Simulation summary

SevenNet-l3i5 (machine-learned potential) run on CuAuLa2 (space group Pmn21) finished: bulk modulus B_0 = 56 GPa
PET-OMat-S (machine-learned potential) run on Al3GaInSb5 (space group Imm2) finished: G_VRH = 25.16 GPa, Young's modulus (Voigt–Reuss–Hill average) = 63.50 GPa, ν (Hill average) = 0.262, empirically predicted hardness H_V = 3.799 GPa, aggregate compressional wave velocity V_P = 4.106 km s⁻¹, transverse sound velocity v_t of the polycrystalline aggregate = 2.331 km s⁻¹
DFT (PBEsol) run on (001) Sn2FeLiO6 surface (space group C2/c), slab thickness = 5.5 Å (remark: not the ground state) finished: ionization potential (IP) = 6.13 eV
r2SCAN+rVV10+SOC run on (100) SnAg3Ba surface (space group I4mm), slab thickness = 7.4 Å finished: work function Φ = 3.65 eV
r2SCAN meta-GGA run on SnZr2HfSe8 (space group P-3m1), substitutional niobium impurity at the hafnium site (Nb_Hf), 1-in-4 replacement (remark: doubtful) finished: total spin magnetic moment of the cell = 1 Bohr magnetons
DFT (PBEsol) run on NbGaSrO5 (space group C2/c) finished: formation energy = -2.70 eV atom⁻¹
DFT (PBEsol) run on NbHf2Al4C6 (space group R-3m), substitutional vanadium impurity at the hafnium site, 1-in-8 replacement finished: DOS near E_F (about ±0.4 eV) = 0.198 states/eV per atom
PET-MAD-S 1.6 (machine-learned potential) run on Sc4PtCu2Al (space group R-3m) finished: lowest Γ-point phonon frequency excluding acoustic modes (imaginary reported as negative) = 60.80 cm⁻¹
r2SCAN meta-GGA run on GaZn3Nb2 (space group R-3m) finished: a-axis length = 4.979 angstrom, c = 12.46 angstrom
BEEF-vdW run on In4Ni4Co4ZrHf3 (space group P-43m) (remark: doubtful) finished: ΔH_mix relative to HfCoNiIn (F-43m) and ZrCoNiIn (F-43m) = 0.516 meV per atom
HSE03 run on (10-10) Ni2Nb surface (space group P63/mmc), slab thickness = 8.2 Å finished: DOS near E_F (about ±0.2 eV) = 0.931 states/eV per atom
r2SCAN meta-GGA run on Zn4SSe3 (space group Cm) finished: formation energy = -0.88 eV atom⁻¹
HSE06 hybrid DFT run on Ba2ZrTiO6 (space group Fm-3m) finished: theoretical widest band gap in the vicinity of the Fermi level = 3.892 eV, theoretical occupied-unoccupied gap = 3.892 eV [lab value: Ba2ZrTiO6 (alloy, Pm-3m): band gap 3.3 eV (diffuse reflectance)]
HSE06 hybrid DFT run on Pb2ZrSnO6 (space group R3) finished: cell volume per atom = 14.0 Å³/atom
OFR2 run on Sn7Ge2Si7 (space group P2), neutral tin vacancy (V_Sn) (site 1 of 5), pure-element reservoirs, 32-atom supercell (remark: doubtful: it includes the strain energy of another functional's geometry) finished: ΔE_f = 2.07 eV
r2SCAN meta-GGA run on BaSrBi4O12 (space group C2/m) finished: crystallographic density D_x = 6.864 g/cm3, average distance from each atom to its closest neighbor = 2.169 angstrom, a-axis length = 12.46 angstrom, b-axis length = 9.713 angstrom, c = 5.604 angstrom, β (conventional cell) = 116.7 °
DFT (PBEsol) run on IrAlO4 (space group Cmmm) finished: cell volume per atom = 9.8 Å³/atom
DFT (PBEsol) run on CsB3H3 (space group Fm-3m), substitutional carbon impurity at the boron site (C_B), 1-in-24 replacement (remark: doubtful) finished: ΔE_sub = 2.58 eV
PET-OMat-S (machine-learned potential) run on Cu2Au8Mn (space group C2/m) finished: cell volume per atom = 16.6 Å³/atom
r2SCAN meta-GGA run on AgSr2O2Br (space group R-3m) finished: theoretical widest band gap in the vicinity of the Fermi level = 3.251 eV, theoretical occupied-unoccupied gap = 3.251 eV
r2SCAN meta-GGA run on (101) Al4Pd5Ta surface (space group P4/mmm), slab thickness = 5.8 Å finished: work function Φ = 4.23 eV
DFT (PBEsol) run on Sc5Si3 (space group P63/mcm), Bi substituting for Si, 1 in 12 finished: ΔE_sub = 0.47 eV
r2SCAN meta-GGA run on YHOSe (space group P21/m), (100) surface, 10.3 Å film finished: E_surf = 0.54 J m⁻²
r2SCAN meta-GGA run on Au2KPSe4 (space group I222), substitutional germanium impurity at the phosphorus site (Ge_P), 1-in-4 replacement finished: ΔE_sub = -0.20 eV
vdW-DF-C09 run on (100) Sn2Ga2In3 surface (space group C2/m), slab thickness = 10.2 Å finished: work function Φ = 3.93 eV
DFT (PBEsol) run on RhTi2 (space group I4/mmm) finished: DOS near E_F (about ±0.4 eV) = 0.631 states/eV per atom
HSE06 hybrid DFT run on GaNaAs (space group C2/m) finished: theoretical E_g (direct) = 0.951 eV
DFT (PBEsol) run on AlInBSb3 (space group Imm2) finished: cell volume per atom = 26.7 Å³/atom
r2SCAN meta-GGA run on GaIn3Sb4 (space group I-42m) finished: a-axis length = 6.451 angstrom, c = 12.89 angstrom
r2SCAN meta-GGA run on NbHfBa2O6 (space group I4/mmm), substitutional selenium impurity at the oxygen site (Se_O), 1-in-18 replacement finished: a-axis length = 6.009 angstrom, c = 8.267 angstrom, average distance from the dopant site to its 2 nearest neighbors = 2.404 angstrom, change in average atomic volume = 5.186 %
r2SCAN meta-GGA run on (010) AlGa2AsSe3 surface (space group Cm), slab thickness = 7.7 Å (remark: doubtful: the cells may differ in a second way, such as a distortion that only some of them made, so their differences needn't come from the stated change) finished: theoretical energy band gap = 2.15 eV
r2SCAN meta-GGA run on NiRbCsCl5 (space group Imm2) finished: cell volume per atom = 31.2 Å³/atom